Computed values

Calculations on Au4Al5Ga3 in P-42m, No. 111 (P-42m site ordering, fraction of unlike pairs = 58%) with MACE-MPA-0 (machine-learned potential) yield a volume per atom of 18.9 Å³ per atom. With DFT (PBE), we obtain for ZrTa2WC4 in Cmmm, No. 65 ((010) plane strained biaxially by +3%) a volume per atom of 12.0 Å³ per atom. With r2SCAN meta-GGA, we obtain for CuBiTe2 in R-3m, No. 166 a volume per atom of 26.9 Å³ per atom. Calculations on TaW2Mo in P2/m, No. 10 (uniaxially strained by +2% along [010]) with DFT (PBEsol) yield a volume per atom of 16.1 Å³ per atom. Calculations on TiTaC in P3m1, No. 156 with WC yield a volume per atom of 13.2 Å³ per atom. Calculations on Pb4SeS3 in Pm-3m (-1.2% biaxial strain in the (001) plane) with DFT (PBE) yield a volume per atom of 27.3 Å³ per atom. With revPBE+D3, we obtain for Cd4S3Se in P3m1, No. 156 a volume per atom of 25.5 Å³ per atom. In the lab, unstrained MnZn (Pm-3m) shows a volume of 14.47 Å³/atom (diffraction). Calculations on MnZn in Pm-3m, No. 221 ((110) plane strained biaxially by -1%) with PET-OMat-S (machine-learned potential) yield a volume per atom of 13.4 Å³ per atom. In experiments on Ge (Fd-3m) at ambient pressure, the volume is 22.63 Å³/atom (diffraction). Calculations on hexagonal-diamond Ge in P63/mmc (at 4.5 GPa) with DFT (PBEsol) yield a volume per atom of 21.5 Å³ per atom. With rev-vdW-DF2, we obtain for WMoSTe3 in P3m1, No. 156 ((0001) plane strained biaxially by +1%) a volume per atom of 23.6 Å³ per atom. With EAM (force field), we obtain for Co3PdNi3 in R3, No. 146 a volume per atom of 11.7 Å³ per atom. With RPBE, we obtain for KLaTi2O6 in Amm2, No. 38 ((001) plane strained biaxially by -0.5%) a volume per atom of 12.7 Å³ per atom. With DFT (PBEsol), we obtain for TaSbO5 in Pm a volume per atom of 14.1 Å³ per atom. Calculations on Nb2V2CN3 in Imm2, No. 44 with DFT (PBEsol) yield a volume per atom of 9.7 Å³ per atom. With DFT (PBEsol), we obtain for InAlO3 in R32 (+1% biaxial strain in the (0001) plane) a volume per atom of 10.7 Å³ per atom. Calculations on TaNbC2 in P-6m2, No. 187 (P-6m2 site ordering, fraction of unlike pairs = 100%) with MACE-MPA-0 (machine-learned potential) yield a volume per atom of 13.1 Å³ per atom.